Formula & Symmetry & System & Method & Remark & Result & experimental value \\
\hline
rutile (titanium(IV) oxide) & - & - & DFT (PBEsol) & - & calculated band gap 1.86 eV & band gap 3.0 eV (rutile, direct) \\
rhombohedral Ga3AlO6 (gallium aluminum oxide) & R3, No. 146 & v_{Ga}^{0} (site 1 of 3), 40-atom cell & DFT-LDA & - & net spin moment of the cell 3 μB; largest spin moment on one atom 0.500 μB & - \\
trigonal Ga5AlN4As2 & P3m1, No. 156 & Se_{N} (site 2 of 4), 1 in 12 & BLYP+D3 & doubtful: it includes the strain energy of another functional's geometry & substitution energy 0.21 eV & - \\
trigonal Al2GaP2As & P3m1, No. 156 & (11-20) face, 7.8 Å film & SCAN & - & calculated band gap 1.58 eV & - \\
rhombohedral GaAlO3 (gallium aluminum oxide) & R-3, No. 148 & - & PBE0@PBE & - & calculated widest gap near the Fermi level 6.625 eV; calculated gap between filled and empty levels 6.625 eV & GaAlO3 (alloy, R-3c): band gap 6.45 eV (film, XPS energy-loss onset) \\
orthorhombic GeSiO4 & C2221, No. 20 & F_{O} (site 2 of 2), 1 in 16 & RPBE & - & calculated widest gap near the Fermi level 1.687 eV; calculated gap between filled and empty levels 1.055 eV & - \\
monoclinic GeSiN2O & Cc, No. 9 & (010) face, 11.2 Å film & PBE+D3(BJ) & - & ionization energy 6.66 eV & - \\
CrSiTe3 & - & Fe substituting for Cr in a sheet, 1 in 6 & r2SCAN meta-GGA & doubtful & substitution energy 1.61 eV & - \\
rhombohedral NaBiSe2 (sodium bismuth selenide) & R3m, No. 160 & - & DFT (PBEsol) & - & calculated smallest direct gap 1.573 eV & - \\
WZrS2Te2 & P-6m2 & As substituting for Te, 1 in 8 & rVV10 & - & density of states within about 0.4 eV of the Fermi level 0.532 states/eV per atom & - \\
GaNb4Se8 & F-43m & (001) surface, 10.4 Å film & DFT (PBEsol) & - & surface energy 0.41 J/m2 & - \\
tetragonal IrPtCoAl3 intermetallic & P4mm, No. 99 & - & DFT (PBEsol) & - & volume 13.0 Å³/atom & - \\
skippenite (Bi2Se2Te) & R-3m, No. 166 & atomically thin sheet, 1 layer & PET-OMat-S+D3(BJ) (machine-learned potential) & - & cleavage energy 0.34 J/m2 & - \\
Ca4Sb2Se & P-6m2 & (11-20) surface, 7.4 Å film & DFT (PBEsol) & - & surface energy 0.59 J/m2 & - \\
omega-zirconium & - & - & vdW-DF-cx & - & density of states within about 0.2 eV of the Fermi level 0.963 states/eV per atom & - \\
sodium sulfhydrate (NaHS) & - & slab model of the (100) surface, about 11 Å thick (on the ordered crystal's own axes) & HSE06@PBE & - & electron affinity 1.65 eV & - \\